| formula | symmetry | system | method | remark | result | experiment |
|---|---|---|---|---|---|---|
| CdSe₂O₅(001) slab | #15 | 13.1 Å thick | DFT (PBEsol) | - | valence band maximum below the vacuum level 6.6 eV | - |
| BiSbSeTe₂ | - | point defect V_Se× in a sheet, 35 atoms/cell | hybrid DFT (HSE06) | - | theoretical largest eigenvalue gap in the neighborhood of the Fermi level 0.776 eV; theoretical gap between the highest occupied and lowest unoccupied levels 0.776 eV | - |
| Ga₂InP₃ | #44 | point defect Si_P (next to 2 Ga and 2 In), ε_biaxial = -1%, strain plane (001) in the ordered-cell basis, Si doping level 16.7% | DFT (PBE) | - | theoretical largest eigenvalue gap in the neighborhood of the Fermi level 0.747 eV; theoretical gap between the highest occupied and lowest unoccupied levels 0.000 eV | - |
| ZnCdMgTe₃ | #156 | - | DFT (PBE) | - | a 4.544 angstrom; cell length c 11.20 angstrom | - |
| CdCl2 | P-4m2 | sheet, 2 layers | DFT-LDA | - | hole effective mass m_h* harmonically averaged over directions 1.121 mₑ | - |
| TiNaO₂ | #160 | point defect Zr_Ti, 1 out of 7 | DFT (r2SCAN) | - | density of states N(E) averaged over approximately E_F ± 0.4 eV 0.384 states/eV per atom | - |
| PtZrS₂Se₂ | #156 | point defect Cl_S (next to 3 Zr), 1 out of 8 | r2SCAN+rVV10 | - | density of states N(E) averaged over approximately E_F ± 0.4 eV 0.199 states/eV per atom | - |
| Au₂SrO₄ | #88 | - | DFT (r2SCAN) | - | a 6.219 angstrom; cell length c 10.21 angstrom | a = 6.183, c = 10.17 Å (powder X-ray diffraction) |
| AgAu₄ | #166 | - | EAM (force field) | - | lowest Γ-point phonon frequency excluding acoustic modes (imaginary reported as negative) 29.21 cm^-1 | - |
| rock salt PbSe(001) slab | #225 | 9.2 Å thick | DFT-LDA | doubtful: it includes the strain energy of another functional's geometry | specific surface energy 0.4 J m-2 | - |
| zinc blende CdSe(110) slab | - | 12.9 Å thick | DFT (PBE) | - | specific surface energy 0.3 J m-2 | - |
| ThSbTe | #129 | - | DFT (r2SCAN) | - | a 4.449 angstrom; cell length c 9.175 angstrom; density ρ 8.802 g/cm³; mean nearest-neighbor separation 3.242 angstrom; smallest interatomic separation 3.146 angstrom | - |